Calculated properties

WNbSe4 (P-6m2), at a (0001) biaxial strain of -2.4% by DFT-PBE -> N(E) within ~0.4 eV of E_F 0.418 states/eV per atom
Ga3Te2Se (Cm) by MACE-MPA-0+D3(BJ) (machine-learned potential) (remark: without LO-TO splitting) -> highest phonon wavenumber at q = 0 (without LO–TO splitting) 253 1/cm
AlIn5P6 (Pm), neutral aluminum-on-indium antisite (Al_In) (site 1 of 5), periodic cell with 24 atoms by DFT-r2SCAN -> calculated largest E_g near the Fermi energy 1.275 eV, calculated energy gap between occupied and unoccupied states 1.275 eV
SnSi7(010) (Cmm2), H-passivated thin film, t = 19.0 Å by DFT-PBEsol -> valence band maximum below the vacuum level 4.2 eV
monoclinic CrKF3 by DFT-PBE (remark: doubtful) -> a 7.956 Å; vs measured: a = 5.807, b = 5.814, c = 8.587 Å (monoclinic perovskite (I112/m), 10 K, I112/m setting, neutron powder diffraction, on the paper's own axes)
phenacite-type Ge3N4(0001), 7.7-Å-thick slab by HSE06@PBE -> E_vac − E_CBM 4.9 eV
GeSi9 (P1), neutral Si vacancy (site 3 of 9), 30-atom cell by DFT-PBEsol -> calculated energy gap between occupied and unoccupied states 0.000 eV
In2PAs (Pm), neutral arsenic-site vacancy (V_As) (site 3 of 3), supercell size: 24 atoms, reference: pure elements by DFT-PBE (remark: doubtful: it includes the strain energy of another functional's geometry) -> formation energy 1.9 eV
HfZrTi2O8 (Cmm2), neutral Ti vacancy (site 1 of 2), 24-atom cell by DFT-r2SCAN -> calculated largest E_g near the Fermi energy 2.216 eV, calculated energy gap between occupied and unoccupied states 0.000 eV
NaRbClI(110) (P4mm), 9.7-Å-thick slab by DFT-PBE -> valence band maximum below the vacuum level 5.7 eV
Pb3CSe (P3m1), isolated sheet, 1L nanosheet by rev-vdW-DF2 -> cleaving energy 0.5 J/m2
Ti2WNbO8 (Cmmm), neutral oxygen-site vacancy (V_O) (next to 2 Ti and 1 W), periodic cell with 24 atoms by SCAN -> N(E) within ~0.4 eV of E_F 0.443 states/eV per atom
GaIn4P3Sb2(11-20) (R3m), 8.5-Å-thick slab by DFT-PBE (remark: doubtful: it includes the strain energy of another functional's geometry) -> surface energy per unit area 0.3 J/m2
SnSi2Ge3(100) (I-4m2), H-passivated thin film, t = 4.0 Å by DFT-PBEsol -> E_vac − E_CBM 3.3 eV
HgV6Ge (Pm-3) by DFT-r2SCAN (remark: doubtful) -> N(E) within ~0.4 eV of E_F 1.316 states/eV per atom
4H-Ge(0001) (P63/mmc), H-passivated thin film, t = 20.0 Å by DFT-PBE -> work function Φ 4.3 eV
ZnGeN2 (P3m1) by DFT-HSE06 -> calculated minimum direct band gap 0.287 eV; vs measured: ZnGeN2 (Pna21): band gap = 3.2 eV (powder, diffuse reflectance at room temperature)
BiSbSeTe2 (Pm), isolated sheet, 1L nanosheet by r²SCAN+D3(BJ) -> formation energy -0.2 eV/atom
MoNbSSe3 (P3m1), phosphorus at the sulfur position (P_S), 1/4 substitution by DFT-PBE -> N(E) within ~0.4 eV of E_F 0.355 states/eV per atom
theta-Al2O3 (C2/m), (110) surface, 5.7 Å film by DFT-PBE -> E_vac − E_CBM 3.2 eV; vs measured: Al2O3 (phase not stated): electron affinity = 1.92 eV
GaInNAs (Pmc21) by r²SCAN+D3(BJ) (remark: doubtful: it includes the strain energy of another functional's geometry) -> enthalpy of mixing ΔH_mix from the Pmc21 end members In2NAs and Ga2NAs 81.51 meV/atom
Zn2SeTe(11-20) (P3m1), 4.1-Å-thick slab by HSE06@PBE -> valence band maximum below the vacuum level 6.4 eV
HfSiO4 (I41/amd) by DFT-PBE (remark: doubtful: it includes the strain energy of another functional's geometry) -> formation energy -3.2 eV/atom; vs measured: formation enthalpy = -2050 kJ/mol (powder, 298 K, drop solution calorimetry)
rock-salt YN(001) (Fm-3m), 7.4-Å-thick slab by HSE06@PBE -> E_vac − E_CBM 2.4 eV